Computed values

The (111) surface of LiPd2Sb2 (C2/m) was studied in r²SCAN, where its electron work function equals 3.87 eV. The (201) surface of Ta5Os (C2/m) was studied in r²SCAN, where its electron work function equals 4.13 eV. Within r²SCAN, TiSnS2 (01-18) (R-3m) is found to have an electron work function of 4.58 eV. Within r²SCAN, the (120) surface of Nb3SnH (Ama2) is found to have an electron work function of 3.92 eV. Within r²SCAN, LaPt4B (10-12) (P6/mmm) is found to have an electron work function of 4.30 eV. Ba3Pt4As4 (017) (Immm) was studied in r²SCAN, where its electron work function equals 3.65 eV. V6PdGa (111) (Pm-3) was studied in r²SCAN, where its electron work function equals 4.00 eV. Within r²SCAN, Fe7Co2 (01-11) (P-3m1) is found to have an electron work function of 3.89 eV. Within r²SCAN, Ta4NiB (101) (P4/nbm) (treated as non-magnetic) is found to have an electron work function of 4.04 eV. Ce3Rh4Si4 (114) (Immm) was studied in r²SCAN, where its electron work function equals 3.74 eV. Ta4MoFe (102) (P4/mmm) was studied in r²SCAN, where its electron work function equals 4.20 eV. Within LDA, Ti2Ta3Mo4 (219) (I4/mmm) is found to have an electron work function of 4.21 eV. The (210) surface of Mg2Ag5Ga3 (C2/c) was studied in r²SCAN, where its electron work function equals 4.19 eV. Sc2Mg4Co (107) (I4/mmm) was studied in r²SCAN, where its electron work function equals 3.73 eV. RhPtBe2 (331) (Fm-3m) was studied in r²SCAN, where its electron work function equals 4.74 eV. Within r²SCAN, Hf2CuSi2 (10-1) (C2/m) is found to have an electron work function of 3.99 eV. Within r²SCAN, Hf3Os (010) (Immm) is found to have an electron work function of 4.33 eV. L12 Ni3In (221) was studied in r²SCAN, where its electron work function equals 4.39 eV. Within PBEsol, CaLa8Sc7O24 (201) (P-1) is found to have an electron work function of 5.75 eV. Within r²SCAN, antiperovskite Tm3InN (111) is found to have an electron work function of 4.05 eV. Pd4SiAs (114) (Pnma) was studied in r²SCAN, where its electron work function equals 4.94 eV. Within r²SCAN, Pr3Cu4Sn4 (011) (Immm) is found to have an electron work function of 3.70 eV. The (01-12) surface of Ti2VC3 (P-3m1) was studied in r²SCAN, where its electron work function equals 4.17 eV. rock-salt titanium monocarbide (100) was studied in r²SCAN, where its electron work function equals 4.61 eV. In experiments on it, the work function is 4.1 eV (rocksalt, (100) face). The (112) face of TaB (tantalum monoboride) (I41/amd) was studied in r²SCAN, where its electron work function equals 4.35 eV. In experiments on TaB (Cmcm), the work function is 2.89 eV. ZrTe2S (001) (P21/m) was studied in rev-vdW-DF2, where its electron work function equals 4.92 eV. Cu2SBr (100) (I-42d) was studied in r²SCAN+rVV10, where its electron work function equals 6.04 eV. Within r²SCAN, Co3PbSn5 (310) (C2/m) is found to have an electron work function of 4.19 eV. Fe13Ge2 (023) (P-1) was studied in r²SCAN, where its electron work function equals 4.70 eV. K2Ag4In3 (310) (C2/m) was studied in r²SCAN, where its electron work function equals 2.83 eV. V4W3 (110) (I4/mmm) was studied in r²SCAN, where its electron work function equals 4.90 eV. Within optB86b-vdW, TiTe5 (041) (Cmcm) is found to have an electron work function of 4.71 eV.